DFT results

WSSe [P-6m2], neutral antisite W on the S sublattice (WS), 24 atoms/cell | B3LYP (remark: doubtful) | theoretical widest gap near the Fermi level: 1.044 eV [observed: WSSe (P3m1): optical gap 1.9 eV (film, 1 layer, 0 K, photoluminescence)]
ordered NiGe$_{0.5}$Si$_{0.5}$ [Pmc2$_1$] | MACE-MPA-0 (machine-learned potential) | volume: 12.9 Å³/atom
ordered GaTe$_{0.5}$Se$_{0.5}$ [P-3m1], freestanding sheet, 2-layer | PBE0@PBE | ionization potential: 6.07 eV
silver tantalum sulfide (AgTaS$_3$) [Cmcm], (110) facet, 9.9 Å thick film | DFT-PBE | electron affinity: 5.35 eV